Q: What does PBEsol give for the (100) surface of ZrO2 (space group P42/nmc) (10.7 Å film)?
A: The ionization potential is 5.76 eV.

Q: What does r2SCAN give for orthorhombic Ru-Pt compound Ru₃Pt(100) surface (space group No. 44) (4.1 Å thick layer)?
A: The surface energy per unit area is 2.83 J m⁻².

Q: What does PBEsol give for monoclinic ordered Sn₀.₅Si₂Ge₁.₅C(010) surface (space group No. 8) (7.3 Å thick layer)?
A: The surface energy per unit area is 1.18 J m⁻².

Task: estimate the HSE06@PBE result for Te substituting for S in WSeS (space group P-6m2) (1 in 8).
Answer: calculated max. energy gap near E_F 1.243 eV and calculated E_gap (HOMO-LUMO) 1.243 eV
In experiments on WSeS (P3m1), the optical gap is 1.84 eV (film, 1 layer, photoluminescence band centre).